With DFT-PBE, we obtain for indium monoiodide (#63) a lowest q = 0 optical phonon frequency ν<sub>opt</sub> (minus sign if imaginary) of 21.34 cm^-1.
Calculations on trigonal tellurium (#152) (+2.4% uniaxial strain along [1-100]) with DFT (LDA) yield a volume per atom of 32.5 Å3/atom. When unstrained Te (P3121) is measured, the volume is 33.94 Å³/atom (diffraction).
Calculations on K<sub>2</sub>HgO<sub>2</sub> (#139) (+1% uniaxial strain along [110], other dimensions held) with DFT-PBEsol yield an energy difference ΔE with respect to the unstrained lattice of 0.183 meV atom⁻¹ and a uniaxial stress (+ tensile, − compressive) of 0.486 GPa.
With DFT-PBEsol, we obtain for MnFePdNi5 (Pmm2) a density of 9.349 g/cm³, an average nearest-neighbour interatomic distance of 2.477 angstrom, an a of 3.558 angstrom, a cell parameter along the b axis of 3.575 angstrom, a lattice constant c of 7.130 angstrom and a mean distance d<sub>avg</sub> of the 12 nearest atoms from the Pd site of 2.555 angstrom.
With PBE+D3, we obtain for MgZnSi2N4 (P21) a calculated E<sub>g</sub>^dir of 4.137 eV.
With DFT-PBE, we obtain for PdNiTl (#62) an a of 5.750 angstrom, a cell parameter along the b axis of 3.975 angstrom and a lattice constant c of 8.585 angstrom.
With rigid-ion Morse (force field), we obtain for GeSi2O6 (C222) (-0.8% uniaxial strain along [001]) a volume per atom of 14.9 Å3/atom.
Calculations on TaMoSe<sub>4</sub> (#187) (+2% biaxial strain in the (0001) plane) with PBE+D3(BJ) yield a lowest q = 0 optical phonon frequency ν<sub>opt</sub> (minus sign if imaginary) of 29.31 cm^-1.